NiPt [Pnma] was studied in DFT-PBE, where its E_form equals 0.0 eV atom⁻¹. As measured, NiPt (P4/mmm) has a formation enthalpy of -19 kJ/mol (298 K, calorimetry).
SrI2 [Pnnm] was studied in vdW-DF3-opt2, where its density ρ equals 4.15 g/cm^3 and its formation energy ΔEcp relative to the most competing phases equals 36 meV atom⁻¹. Experimentally, SrI2 (Pbca) has a density of 4549 kg/m³ (298 K).
Within r2SCAN+U, LaCe2I2Br5 [I4/mmm] (remark: the magnetic order is undecided) is found to have a magnetic moment of 0.4 μB per atom.
Within DFT-PBE, Fe4MnTiSi2 [R-3m, #166] is found to have an E_form of -0.5 eV atom⁻¹.
PbSnS3 [C2/m] was studied in G0W0@r2SCAN (with r2SCAN's spin-orbit coupling added), where its smallest direct bandgap in single-shot GW (G₀W₀) with spin–orbit effects equals 1.76 eV and its lowest direct bandgap relative to the fundamental bandgap (one-shot GW with spin-orbit interaction) equals 0.04 eV.
TcUC2 [Pnma, #62] was studied in DFT (r2SCAN), where its magnetic moment equals 0.3 μB per atom.
Co4ZnO5 [I-4, #82] was studied in r2SCAN+U, where its density ρ equals 5.33 g/cm^3.
Within DFT (r2SCAN), MnCa3Li5N6 [R3, #146] is found to have a density ρ of 2.78 g/cm^3, a formation energy ΔEcp relative to the most competing phases of 50 meV atom⁻¹ and a cohesive energy per atom of 3.81 eV atom⁻¹.
Within DFT (r2SCAN), OsLiB [Pnma, #62] (spin polarization neglected) is found to have a calculated energy band gap of 0.0 eV.
KH4F5 [P422, #89] was studied in r2SCAN+rVV10, where its E_form equals -2.0 eV atom⁻¹.
Within r2SCAN+D3, GdSBr [P2_1/c, #14] is found to have a V/N of 26 A^3/atom.
Within hybrid DFT (HSE06), GaBaSiH [P3m1, #156] is found to have a calculated minimum direct band gap of 1.53 eV.
Within r2SCAN+rVV10, InTeO3F [P2_1/c, #14] is found to have a magnetic moment of 0.0 μB per atom.
Within DFT (r2SCAN), GaHg3La2 [P6/mmm, #191] is found to have a density ρ of 10.09 g/cm^3, a formation energy ΔEcp relative to the most competing phases of 41 meV atom⁻¹, a cohesive energy per atom of 2.62 eV atom⁻¹ and a N(EF) of 0.64 per eV per atom.
Within DFT (r2SCAN), AlAuLu [P-62m, #189] is found to have a density ρ of 11.16 g/cm^3, a cohesive energy per atom of 4.63 eV atom⁻¹ and a N(EF) of 0.48 per eV per atom.
NiSc2Si [Pmn2_1, #31] was studied in DFT-PBE, where its density ρ equals 4.15 g/cm^3, its formation energy ΔEcp relative to the most competing phases equals 50 meV atom⁻¹, its cohesive energy per atom equals 5.07 eV atom⁻¹ and its N(EF) equals 0.36 per eV per atom.
SrFeScO4 [C2/m] was studied in r2SCAN+U+rVV10, where its calculated minimum direct band gap equals 2.29 eV.
Within r2SCAN+U, MnCa2TeO6 [Fm-3m, #225] is found to have a magnetic moment of 0.0 μB per atom.
Ra2BiO3I [P21/m] was studied in r2SCAN+rVV10, where its V/N equals 27 A^3/atom.
Within derived from G0W0@HSE06, Ba2O3 [P4/mmm, #123] is found to have a G0W0 correction to the HSE06 band gap of 1.09 eV.
VFe3O6 [R3, #146] (gap: HSE06, wavelength: 589, thickness: 500) was studied in r2SCAN+U with independent particles and HSE06's gap, at long wavelengths, where its static refractive index in the independent-particle approximation equals 2.44 and its long-wavelength birefringence in the independent-particle approximation equals 0.087.
ilmenite-type TlSbO3 was studied in DD-r2SCANH with spin-orbit coupling, where its offset of the lowest direct gap above the band gap computed with DD-r²SCANH equals 0.25 eV.
Re2TiLu2Si4 [P2_1/c, #14] was studied in DFT-PBE, where its magnetic moment equals 0.0 μB per atom.
Co2ZnNa2O5 [Cm, #8] was studied in DFT (r2SCAN), where its density ρ equals 5.48 g/cm^3, its formation energy ΔEcp relative to the most competing phases equals 129 meV atom⁻¹ and its cohesive energy per atom equals 4.20 eV atom⁻¹.